{"compound": "LiNbIrAl", "space_group": "P-42m", "system": "under biaxial strain of -1.6% in the (100) plane", "method": "r²SCAN", "cell volume per atom [Å³/atom]": 14.5}
{"compound": "Sr2UCu2S5", "space_group": "C2/m", "method": "GGA-PBEsol", "cell volume per atom [Å³/atom]": 20.6}
{"compound": "WRh3", "space_group": "Pm-3m", "method": "LAK", "cell volume per atom [Å³/atom]": 14.6, "experiment": "WRh3 (P63/mmc): volume = 14.00 Å³/atom (diffraction)"}
{"compound": "TlC4O2F2", "space_group": "P-1", "system": "uniaxial strain ∥ [010]: +0.75%", "method": "HSE", "remark": "doubtful: it relaxed to a cell whose proportions differ from the given one's by over 8%", "cell volume per atom [Å³/atom]": 14.9, "experiment": "unstrained TlC4O2F2 (P-1): volume = 13.59 Å³/atom (293 K, diffraction)"}
{"compound": "Hf6GaN", "space_group": "R-3", "method": "r²SCAN", "cell volume per atom [Å³/atom]": 18.9}
{"compound": "Cd3SSe2", "space_group": "P3m1", "method": "Stillinger-Weber (force field)", "cell volume per atom [Å³/atom]": 26.7}
{"compound": "SrPtPb", "space_group": "P213", "system": "+3% biaxial strain in the (001) plane", "method": "GGA-PBEsol", "cell volume per atom [Å³/atom]": 30.2}
{"compound": "PtPdSi", "space_group": "P4/nmm", "method": "PET-OMAD-S (machine-learned potential)", "cell volume per atom [Å³/atom]": 14.7}
{"compound": "kesterite Ag2ZnSiS4", "system": "under biaxial strain of -3% in the (001) plane", "method": "GGA-PBEsol", "cell volume per atom [Å³/atom]": 19.8}
{"compound": "Ti3Ga", "space_group": "I4/mmm", "system": "under biaxial strain of +1% in the (001) plane", "method": "r²SCAN", "cell volume per atom [Å³/atom]": 16.4, "experiment": "unstrained Ti3Ga (P63/mmc): volume = 16.54 Å³/atom (diffraction)"}
{"compound": "CTe2", "space_group": "Pbcn", "method": "r²SCAN+D3(BJ)", "cell volume per atom [Å³/atom]": 34.9}
{"compound": "Mn2Co3Zn", "space_group": "P-3m1", "method": "GGA-PBEsol", "cell volume per atom [Å³/atom]": 11.0}
{"compound": "Ca2AuO2I", "space_group": "R-3m", "method": "GGA-PBEsol", "cell volume per atom [Å³/atom]": 20.9}
{"compound": "Sr2Ca4SeTe5", "space_group": "C2/m", "system": "uniaxial strain ∥ [010]: +2%", "method": "GGA-PBEsol", "cell volume per atom [Å³/atom]": 32.1}
{"compound": "Ti3Ru2Tl3", "space_group": "P-62m", "method": "GGA-PBEsol", "cell volume per atom [Å³/atom]": 17.7}
{"compound": "La2Bi4O8BrCl", "space_group": "I4/mmm", "method": "MACE-MPA-0 (machine-learned potential)", "cell volume per atom [Å³/atom]": 18.8}
{"compound": "MgSn5O6", "space_group": "P4mm", "system": "under 6 GPa", "method": "rev-vdW-DF2", "cell volume per atom [Å³/atom]": 15.4}
{"compound": "Sn4SSeTe2", "space_group": "Cmmm", "system": "at 2 GPa", "method": "r²SCAN", "cell volume per atom [Å³/atom]": 28.2}
{"compound": "ZrMoSi4C6", "space_group": "Pmm2", "method": "GGA-PBEsol", "cell volume per atom [Å³/atom]": 11.6}
{"compound": "MgCd2Cu2O5", "space_group": "Cm", "method": "PET-OMat-S (machine-learned potential)", "remark": "not the ground state", "cell volume per atom [Å³/atom]": 13.0}
{"compound": "Zr2Si", "space_group": "Pnma", "system": "-1.2% biaxial strain in the (001) plane", "method": "r²SCAN", "cell volume per atom [Å³/atom]": 19.5, "experiment": "unstrained Zr2Si (I4/mcm): volume = 19.29 Å³/atom (diffraction)"}
{"compound": "Pb2Ti2O5", "space_group": "Pmmm", "method": "GGA-PBEsol", "cell volume per atom [Å³/atom]": 13.3}
{"compound": "ZnHg4SeTe4", "space_group": "Imm2", "method": "r²SCAN", "cell volume per atom [Å³/atom]": 32.9}
{"compound": "Ru9Pt", "space_group": "P-6m2", "method": "BEEF-vdW", "cell volume per atom [Å³/atom]": 14.1}
{"compound": "Rb2TeBr2Cl2I2", "space_group": "C2/m", "method": "HSE", "cell volume per atom [Å³/atom]": 39.3}
{"compound": "SrCdSCl2", "space_group": "P2/m", "method": "r²SCAN+rVV10", "cell volume per atom [Å³/atom]": 25.8}
{"compound": "rutile SnO2", "space_group": "P4_2/mnm", "system": "uniaxial strain ∥ [110]: -0.8%", "method": "PET-MAD-S 1.6 (machine-learned potential)", "cell volume per atom [Å³/atom]": 12.0, "experiment": "unstrained SnO2 (P42/mnm): volume = 11.91 Å³/atom (diffraction)"}
{"compound": "BaSrInVO6", "space_group": "F-43m", "method": "AM05", "cell volume per atom [Å³/atom]": 12.9}
{"compound": "MnAl6Si2", "space_group": "P-62m", "method": "LDA", "cell volume per atom [Å³/atom]": 14.7}
{"compound": "NaTi2O4", "space_group": "Pnma", "method": "GGA-PBEsol", "cell volume per atom [Å³/atom]": 10.4, "experiment": "volume = 10.51 Å³/atom (diffraction)"}
{"compound": "AuCl3", "space_group": "P2_1/c", "system": "under 0.5 GPa", "method": "HSE06+D3", "cell volume per atom [Å³/atom]": 27.0, "experiment": "AuCl3 (P21/c) at ambient pressure: volume = 26.81 Å³/atom (diffraction)"}
{"compound": "Ta2TiSiC4", "space_group": "P3m1", "system": "P3m1 order with 10% unlike pairs", "method": "r²SCAN", "cell volume per atom [Å³/atom]": 12.9}